| Compound | Space group | Functional | V/N [Å^3/atom] | experiment |
|---|---|---|---|---|
| ScAg2 | I4/mmm | PET-OMAD-S (machine-learned potential) | 18.0 | - |
| KZnP | P63/mmc | PBEsol+D3 | 23.3 | volume 24.48 Å³/atom (diffraction) |